DFT results

1. Bi₂O₃ (No. 144): r²SCAN cell volume per atom 17 Å³/atom; vs measured: Bi2O3 (P-421c): volume = 16.88 Å³/atom (diffraction)
2. Ir₂O₇Sn (No. 14): r²SCAN+rVV10 cell volume per atom 11 Å³/atom
3. Cd3BeTe4 (I-42m): HSE06 cell volume per atom 32 Å³/atom
4. BiSbF (P1): r²SCAN+rVV10 cell volume per atom 24 Å³/atom
5. Ga₃Se₄ (No. 62): r²SCAN+rVV10 cell volume per atom 26 Å³/atom
6. B₁₈MnTa₈ (No. 166): r²SCAN cell volume per atom 9 Å³/atom
7. RhSb₅Ti₁₀ (No. 97): r²SCAN cell volume per atom 18 Å³/atom
8. Ge₂Te₃ (No. 15): rev-vdW-DF2 cell volume per atom 32 Å³/atom
9. SnGe (R-3m): r²SCAN cell volume per atom 29 Å³/atom
10. Sr8Co3MnGa4As4O12 (P-42m): GGA-PBEsol cell volume per atom 15 Å³/atom
11. Al₂HfN₃ (No. 131): r²SCAN cell volume per atom 12 Å³/atom
12. CuF₇NaV (No. 15): HSE06 cell volume per atom 15 Å³/atom